How well do first-principles methods describe C6H4NBr2Cl (Pnma)?

Volume
- calculated, r²SCAN+D4: 14.43 Å³/atom
- expt.: 14.87 Å³/atom (293 K, diffraction)